β-KSiH3: theory against experiment

### Volume
| source | value | notes |
|---|---|---|
| PBE | 16.5 Å³/atom | calculated |
| r²SCAN+rVV10 | 15.43 Å³/atom | calculated |
| r²SCANh | 15.84 Å³/atom | calculated |
| HSE06 | 16.4 Å³/atom | calculated |
| r2SCAN | 15.98 Å³/atom | calculated |
| experiment | 16.26 Å³/atom | diffraction |